Computed values

| Crystal | Symmetry | System | Theory | Remark | Result | lab value |
|---|---|---|---|---|---|---|
| NiAs-type NbS | - | uniaxial [11-20] strain of -0.75% | rMGGAC | - | electronic density of states near the Fermi level (within about 0.2 eV) 0.640 states/eV per atom; average Fermi velocity 5.698 10⁵ m/s | - |
| Au2CuSbS4 | I-42m | - | HSE | doubtful: it includes the strain energy of another functional's geometry | enthalpy of formation -0.02 eV atom⁻¹ | - |
| monoclinic WMgO4 | - | (001) plane strained biaxially by +0.5% | r2SCAN+rVV10 | - | volume 10.9 A^3/atom | unstrained WMgO4 (P2/c): volume 10.98 Å³/atom (diffraction) |
| Sn2SiSe3S | Cc | - | GLLB-SC | doubtful | electron effective mass 0.55 mₑ | - |
| RuWV4 | P4/mmm | - | GGA-PBEsol | - | electronic density of states near the Fermi level (within about 0.2 eV) 0.572 states/eV per atom | - |
| Li12As2BiP | Imm2 | uniaxial [010] strain of -1.2% | LDA | - | theoretical smallest direct gap 1.254 eV | - |
| Re4Cr3 | I4/mmm | sheared by +1.5% between the [100] and [001] axes | GGA-PBEsol | - | electronic density of states near the Fermi level (within about 0.2 eV) 1.098 states/eV per atom; E(ε) − E(0) 1.336 meV per atom; shearing stress (τ) 2.201 GPa | - |
| cubic VSrO3 | Pm-3m | sheared by +2.25% between the [110] and [001] axes | revTPSS | - | electronic density of states near the Fermi level (within about 0.2 eV) 0.331 states/eV per atom | - |
| AuCa2O2Cl | R-3m | (0001) plane strained biaxially by -1% | rSCAN | - | theoretical smallest direct gap 3.406 eV | - |
| CAsF5N2OTe2 | P2_1/c | - | HSE06+D3 | - | electron effective mass 3.62 mₑ | - |
| C5H5FBrN | P2_1/m | - | HSE06+D3 | - | volume 12.5 A^3/atom | - |
| AlInSbAs | Pmm2 | - | sX-LDA | - | theoretical smallest direct gap 0.587 eV | - |
| Cr2NbSe5S | Cm | - | r2SCAN+rVV10 | - | electronic density of states near the Fermi level (within about 0.2 eV) 0.308 states/eV per atom; spin polarisation near the Fermi level 39.54 %; max. atomic spin moment ms 2.885 Bohr magnetons | - |
| AlIr | P2_13 | - | r²SCAN | - | volume 14.0 A^3/atom | - |
| Ag2CaGe2 | I4/mmm | (001) plane strained biaxially by +1.5% | TM | doubtful: the cell isn't fully relaxed | electronic density of states near the Fermi level (within about 0.2 eV) 0.290 states/eV per atom; E(ε) − E(0) 3.895 meV per atom; mean in-plane stress σ∥ (positive = tensile) 1.338 GPa | - |
| Ga4InP2As3 | Imm2 | (001) plane strained biaxially by -4.5% | HSE | - | theoretical bandgap energy 1.55 eV | - |